Calculated properties

According to PBEsol, TiAu4 (space group I4/m) has a volume of 17 Å^3/atom.
According to r²SCAN, Mn3Fe2Co (space group Pm) (remark: doubtful) has a volume of 13 Å^3/atom.
Experimentally, PuSn3 (Pm-3m) has a volume of 24.81 Å³/atom (diffraction). According to MACE-MPA-0 (machine-learned potential), PuSn3 (space group Pm-3m) (remark: not the ground state) has a volume of 26 Å^3/atom.
At the r²SCAN level, LiRuS3 (space group R-3) shows a volume of 17 Å^3/atom.
At the r²SCAN+rVV10 level, Ru2PtAgAl6 (space group Amm2) shows a volume of 14 Å^3/atom.
At the r²SCAN+rVV10 level, C4H4S2 (space group P21) shows a volume of 13 Å^3/atom.
According to MACE-MPA-0 (machine-learned potential), AuSbO2 (space group R-3m) ((0001) plane strained biaxially by -2%) has a volume of 17 Å^3/atom.
At the SevenNet-l3i5 (machine-learned potential) level, CrNbCN (space group P4/mmm) ((001) plane strained biaxially by +0.8%) shows a volume of 10 Å^3/atom.